orthorhombic SnHfS$_{4}$ (Cmmm, No. 65) (+1.5% uniaxial strain along [100]) was studied in PBEsol, where its DOS near E$_{F}$ (about ±0.2 eV) equals 0.073 states/eV per atom, its strain energy E$_{s}$ equals 2.486 meV atom⁻¹ and its applied uniaxial stress (σ > 0 for tension) equals 2.454 GPa.
tetragonal AlGaNi$_{2}$ (P4/mmm, No. 123) (+2% biaxial strain in the (110) plane) was studied in LDA, where its DOS near E$_{F}$ (about ±0.2 eV) equals 0.416 states/eV per atom, its mean Fermi velocity ⟨v$_{F}$⟩ equals 6.865 10⁵ m/s, its strain energy E$_{s}$ equals 4.771 meV atom⁻¹ and its half-trace of the in-plane stress tensor (compression negative) equals 3.252 GPa.
Within LDA (VWN), W3Ta3PtAg (Pmmm) is found to have a DOS near E$_{F}$ (about ±0.2 eV) of 0.857 states/eV per atom.
Experimentally, Ir (Fm-3m) has a shear modulus of 209.6 GPa (polycrystal, 293 K), a Young's modulus of 528 GPa (fcc, 293 K), a C11 of 580 GPa (single crystal, 300 K) and a C12 of 249 GPa (fcc). Within r2SCAN, fcc Ir (Fm-3m, No. 225) is found to have a DOS near E$_{F}$ (about ±0.2 eV) of 0.878 states/eV per atom, a mean Fermi velocity ⟨v$_{F}$⟩ of 8.172 10⁵ m/s, a Voigt–Reuss–Hill shear modulus of 239.9 GPa, a polycrystalline Young's modulus (Hill) of 594.1 GPa, a stiffness matrix element C11 of 635.8 GPa and a stiffness matrix element C12 of 250.0 GPa.
hexagonal PtCuCo (P6$_{3}$/mmc, No. 194) (on the lattice of CoCuIn) was studied in PBEsol, where its DOS near E$_{F}$ (about ±0.2 eV) equals 1.342 states/eV per atom, its spin polarization near the Fermi level equals -71.93 % and its max. atomic spin moment m$_{s}$ equals 1.970 Bohr magnetons.
SnGe3 (P-4m2) (+1% uniaxial strain along [110]) was studied in PBEsol, where its DOS near E$_{F}$ (about ±0.2 eV) equals 0.058 states/eV per atom, its strain energy E$_{s}$ equals 0.514 meV atom⁻¹ and its applied uniaxial stress (σ > 0 for tension) equals 0.636 GPa.
orthorhombic SnCo$_{2}$Ag (Pmm2, No. 25) was studied in r2SCAN, where its DOS near E$_{F}$ (about ±0.2 eV) equals 0.638 states/eV per atom, its spin polarization near the Fermi level equals -54.88 % and its max. atomic spin moment m$_{s}$ equals 1.939 Bohr magnetons.
In the lab, Na (Im-3m) at ambient pressure shows a plasma energy of 5.7 eV (Drude fit to optical data). cubic Na (Im-3m, No. 229) (at 2 GPa) was studied in PW91, where its DOS near E$_{F}$ (about ±0.2 eV) equals 0.401 states/eV per atom, its mean Fermi velocity ⟨v$_{F}$⟩ equals 11.56 10⁵ m/s, its Drude ħω_p (rms average over x, y and z) equals 6.652 eV and its directionally averaged resistivity–mean free path product equals 12.40 10⁻¹⁶ Ω m².
L10 CuNi was studied in PW91 (remark: doubtful), where its DOS near E$_{F}$ (about ±0.2 eV) equals 1.211 states/eV per atom.
Within optB86b-vdW, tetragonal CrTiN$_{2}$ (P4/mmm, No. 123) (+1.2% biaxial strain in the (110) plane) is found to have a DOS near E$_{F}$ (about ±0.2 eV) of 0.376 states/eV per atom, a mean Fermi velocity ⟨v$_{F}$⟩ of 5.082 10⁵ m/s, a spin polarization near the Fermi level of -6.27 % and a max. atomic spin moment m$_{s}$ of 2.332 Bohr magnetons.
Within PBEsol, tetragonal Mo$_{3}$Nb$_{3}$C$_{4}$ (P4mm, No. 99) (at 2.5 GPa) is found to have a DOS near E$_{F}$ (about ±0.2 eV) of 0.471 states/eV per atom.
trigonal ZnCd$_{2}$MnO$_{4}$ (P3m1, No. 156) was studied in PBE, where its DOS near E$_{F}$ (about ±0.2 eV) equals 0.085 states/eV per atom, its spin polarization near the Fermi level equals 57.93 % and its max. atomic spin moment m$_{s}$ equals 4.627 Bohr magnetons.